1. SnIn4Te7 in P-3m1, on the lattice of SnSb4Te7: HSE06 calculated band gap 0.00 eV
2. rhombohedral PbRbCl3 in R-3c, rhombohedral: HSE06 calculated band gap 3.35 eV
3. orthorhombic PbMgNaCs in Ama2, orthorhombic: PBEsol+D3(BJ) calculated band gap 0.00 eV
4. MgLi2SiSe4 in I-42m: PBEsol calculated band gap 2.26 eV
5. tetragonal InAuMg2S4 in I-42m, tetragonal, +3% equibiaxial strain in (001): HSE06 calculated band gap 2.19 eV
6. trigonal PbBa2Te3 in P-3m1, trigonal: PBEsol calculated band gap 1.62 eV
7. rhombohedral GeBi2Te4 in R-3m, rhombohedral, R-3m atomic arrangement with 20% mixed pairs: r²SCAN+rVV10 calculated band gap 0.00 eV [observed: GeBi2Te4 (alloy, R-3m): band gap 0.18 eV (10 K, photon-energy-dependent ARPES)]
8. triclinic C5H4N2O3Se2 in P-1, triclinic, under 2 GPa pressure: evGW0@PBEsol calculated band gap 3.90 eV
9. orthorhombic AuNi2ZrHf in Cmmm, orthorhombic, +1% equibiaxial strain in (001): revTPSS calculated band gap 0.00 eV
10. tetradymite-type Sb2SeTe2, under biaxial strain of -3% in the (11-20) plane, other dimensions fixed: rVV10 calculated band gap 0.00 eV [observed: unstrained Sb2SeTe2 (R-3m): band gap 0.34 eV (296 K, optical transmission)]
11. tetragonal NbPb2O4 in I4/mmm, tetragonal: HSEsol calculated band gap 0.00 eV
12. tetragonal RbGeO in I4/mmm, tetragonal, under 1 GPa pressure: PBEsol calculated band gap 0.00 eV